First-principles data

crystal, space group, system, experiment, functional, remark, result
Ru3Co3Al2, P-6m2, -, -, LDA, -, electronic DOS in a window of about ±0.2 eV centered on the Fermi energy 1.474 states/eV per atom; spin polarization P close to the Fermi level -5.12 %; highest spin magnetic moment among all atomic sites 0.594 μ_B
Ge, Ia-3, -, -, Tersoff (force field), -, relative energy vs. the P43212 polymorph -221.8 meV/atom
CdSnGe2O7, C2, -, -, GW (G₀W₀@PBEsol), -, calculated lowest direct band-gap energy E_dir 3.884 eV
Hf3ZrTi2N6, P-1, -, -, PET-OMat-S (machine-learned potential), -, V/N 11 Å³ per atom
alpha-NiS, P63/mmc, -, -, AM05, -, electronic DOS in a window of about ±0.2 eV centered on the Fermi energy 0.620 states/eV per atom; Fermi-surface average of vF 3.552 10⁵ m/s
Al4N3As, Pmm2, -, -, PBE, -, V/N 13 Å³ per atom
shandite-type Ni3Sn2S2, R-3m, -, "density 6.97 g/cm³ (rhombohedral, calculated from X-ray cell), a = 5.464, c = 13.196 Å (diffraction)", PBE, -, theoretical density 6.736 g/cm3; mean NN distance 2.346 Å; a-axis length 5.555 Å; lattice parameter c 13.22 Å; mean radius of the first coordination shell around the tin site 2.776 Å
Mo2SeS3, -, sheet, -, r²SCAN, doubtful, IP 5.7 eV
MoSeTe, -, 2D form, -, PBEsol, doubtful: it includes the strain energy of another functional's geometry, enthalpy of formation -0.4 eV atom⁻¹
In2GaAlN4, P3m1, P3m1 order with 10% unlike pairs, -, PBE+D3(BJ), doubtful: it includes the strain energy of another functional's geometry, enthalpy of formation -0.4 eV atom⁻¹
sodium tellurate(VI), Fddd, -, -, PBE, -, electron band mass 0.52 m_0
2H-carborundum, -, -0.75% biaxial strain in the (0001) plane, -, PBE, -, lowest optical-branch frequency at the BZ center (negative for an imaginary mode) 255.2 cm^-1
Ga2Al2PAs3, P-4m2, -1% biaxial strain in the (001) plane, -, GFN1-xTB (tight binding), -, V/N 22 Å³ per atom
tetragonal Ruddlesden-Popper Sr3Hf2O7, -, at 4.5 GPa, -, HSE06, -, calculated band gap 5.3 eV
HfPtS2Se2, Pm, +1.5% shear strain between [010] and [100], -, HSE06@PBE, -, calculated band gap 0.8 eV
PbSnAs2, R3m, -, -, PET-OMat-S (machine-learned potential), doubtful: it includes the strain energy of another functional's geometry, enthalpy of formation 0.0 eV atom⁻¹
Cd2AlO4, Fd-3m, -, -, PET-OMat-S (machine-learned potential), -, K0 130 GPa
NbSSe, -, 2D form, -, GFN1-xTB (tight binding), without LO-TO splitting, ω_max(Γ) 327 cm^-1
Al3P2As, P3m1, on the lattice of Ga3P2As, -, GW (G₀W₀@PBE), -, calculated lowest direct band-gap energy E_dir 3.213 eV
TaNb3S4Se4, P3m1, +2.4% biaxial strain in the (0001) plane, -, PBE+D3(BJ), -, a-axis length 3.445 Å; lattice parameter c 24.13 Å; theoretical density 6.052 g/cm3; mean NN distance 2.536 Å; shortest center-to-vertex distance in the Se coordination polyhedron 2.597 Å; longest Se bond length in the first coordination shell 2.623 Å
SbNbTe4, Cmmm, -, -, r²SCAN, -, calculated band gap 0.0 eV
Ge2S3Te, Ima2, -, -, MACE-MPA-0 (machine-learned potential), -, V/N 22 Å³ per atom
BaTiO3, Amm2, +1% biaxial strain in the (010) plane, -, rigid-ion Morse (force field), doubtful, strain energy Es 2.728 meV/atom; half-trace of the in-plane stress tensor (compression negative) 3.352 GPa
SnSSe, P2_1/m, -, -, rVV10, -, V/N 25 Å³ per atom